Task: estimate the r²SCAN+SOC result for tetragonal Ga₄Pt₃Y (P4/mmm).
Answer: volume 18.1 Å³ per atom

Task: estimate the sX-LDA result for PbSe2 (I4/mcm) (+1.5% uniaxial strain along [100]).
Answer: volume 26.0 Å³ per atom

Q: What does HSE06 give for LaInSe2 (Pmn21)?
A: The volume is 26.9 Å³ per atom.

Q: What does r²SCAN+SOC give for tetragonal Al₂ZnW (I4/mmm)?
A: The volume is 14.6 Å³ per atom.

Experiment gives SrCO3 (Pnma) a volume of 12.95 Å³/atom (diffraction).
Task: estimate the BLYP result for calcite-type strontium carbonate.
Answer: volume 15.2 Å³ per atom

Q: What does PBEsol give for BaSrI2Br2 (Pmn21)?
A: The volume is 33.9 Å³ per atom.

Q: What does MS-B86bl give for tetragonal CuAg₂SbS₄ (I-42m)?
A: The volume is 22.8 Å³ per atom.

Q: What does LDA give for In2Ga3P3TeSe2 (Pmm2)?
A: The volume is 24.1 Å³ per atom.

Task: estimate the PET-OMat-S (machine-learned potential) result for MgMn3STe3 (C2) (remark: doubtful).
Answer: volume 30.0 Å³ per atom

Q: What does PBEsol give for Y2HfP3 (I4/mmm) (remark: doubtful: it relaxed to a cell whose proportions differ from the given one's by over 8%)?
A: The volume is 20.2 Å³ per atom.

Q: What does PBEsol give for tetragonal SnGe₂Si₅ (P-42m)?
A: The volume is 22.2 Å³ per atom.

Task: estimate the PET-OMat-S+D3(BJ) (machine-learned potential) result for trigonal WSSe (P-3m1) (ε_biax = -2.4% in the (0001) plane).
Answer: volume 18.1 Å³ per atom